{"formula": "Eu2Ni3Sb4(001) slab", "sg": "P-4m2", "xc": "RPBE", "ΔE_CH3* (RPBE) [eV]": 0.82, "DFT-RPBE adsorption energy E_ads of C [eV]": 3.21, "ΔE_C* − ΔE_CH3* from RPBE [eV]": 2.39}
{"formula": "delafossite LuAgO2", "xc": "r2SCAN+rVV10", "magnetic moment [μ_B/atom]": 0.00}
{"formula": "hexagonal ZnTiO3", "xc": "G0W0 from r2SCAN", "theoretical Eg^QP (G₀W₀) [eV]": 5.07, "experimental value": "band gap 3.1 eV"}
{"formula": "ThIr(110) slab", "sg": "Pm-3m", "xc": "DFT (PBE)", "vacuum work function [eV]": 2.95}
{"formula": "La2PdAu", "sg": "P21/m", "xc": "r2SCAN meta-GGA", "mean atomic volume [Å^3/atom]": 26.7}
{"formula": "YBiCl6(100) slab", "sg": "Amm2", "case": "against: GaAs", "xc": "band alignment (HSE06, as a correction to r2SCAN+rVV10)", "conduction-band discontinuity ΔEC with respect to GaAs (HSE06 hybrid functional) [eV]": 0.32, "hole barrier height Φh from GaAs (HSE06) [eV]": 2.30, "HSE06 limiting barrier height for carriers from GaAs [eV]": 0.32}
{"formula": "low quartz (SiO2)", "xc": "r2SCAN meta-GGA", "ε∞ (r2SCAN)": 2.38, "experimental value": "electronic permittivity 2.4 (α-quartz)"}
{"formula": "TbNiGe2", "sg": "Cmcm", "xc": "r2SCAN meta-GGA", "mean atomic volume [Å^3/atom]": 17.6, "experimental value": "volume 17.06 Å³/atom (diffraction)"}
{"formula": "Ta4Nb2Hg2C3", "sg": "R-3m", "xc": "r2SCAN meta-GGA", "density [g/cm³]": 13.41, "formation energy with respect to competing phases [meV/atom]": 45, "cohesive energy (E_coh) [eV atom⁻¹]": 6.72, "Fermi-level density of states [per eV per atom]": 0.40}
{"formula": "Na2SnO2", "sg": "C2/m", "xc": "DD-r2SCANH with spin-orbit coupling", "theoretical energy gap [eV]": 3.21}
{"formula": "ThOSe", "sg": "P4/nmm", "xc": "r2SCAN+D4", "mean atomic volume [Å^3/atom]": 19.1, "experimental value": "volume 19.10 Å³/atom (diffraction)"}
{"formula": "Cs2Li3InS4", "sg": "Ibam", "xc": "r2SCAN meta-GGA", "magnetic moment [μ_B/atom]": 0.00}